Calculated properties

1. Zn₃Co₅Fe₄O₁₆ [P4̄m2, tetragonal]: PBE+U magnetization M 0.61 μ_B/atom
2. ZrSrO₃ [Cmcm, orthorhombic], (001) plane strained biaxially by -0.75%: PBEsol distance from strontium to the furthest atom in its first coordination sphere 3.076 angstrom, out-of-plane strain ε_⊥ for the (001) orientation 0.616 %
3. Zr2S2SeTe [Pm], on the lattice of Mo2S2SeTe: PBE+D3(BJ) calculated band gap E_g 0.00 eV
4. Li2SrTa2O7 [I4/mmm], +1.2% biaxial strain in the (001) plane: SevenNet-l3i5 (machine-learned potential) atomic volume 12.4 Å³/atom; vs observed: unstrained Li2SrTa2O7 (I4/mmm): volume 11.83 Å³/atom (diffraction)
5. GeSnS₃Se [P3m1, trigonal]: PBE+D3(BJ) E_form -0.37 eV per atom
6. AlInP₂ [P3m1, trigonal]: PBEsol calculated direct gap E_g,dir 1.215 eV; vs observed: In0.5Al0.5P (zincblende random alloy, F-43m): smallest direct gap 2.6 eV (film, low-temperature optical absorption)
7. LaNiZn [P-62m]: LDA calculated band gap E_g 0.00 eV
8. RuCo3Si8 [C2/m]: MACE-MPA-0 (machine-learned potential) bulk modulus 175 GPa
9. TaNb3C2N2 [Pmm2], +1.5% biaxial strain in the (001) plane: PET-OMAD-S (machine-learned potential) atomic volume 11.2 Å³/atom
10. Mn₆Fe₃GeSi₂ [P3̄m1, trigonal]: AM05 magnetization M 0.54 μ_B/atom
11. IrRuNa₄O₆ [C2, monoclinic]: PBEsol (remark: doubtful: it includes the strain energy of another functional's geometry) E_form -1.32 eV per atom
12. ZnMgRb₂F₆ [P4/mmm, tetragonal], (001) plane strained biaxially by +1.5%: HSE06@PBE calculated band gap E_g 7.11 eV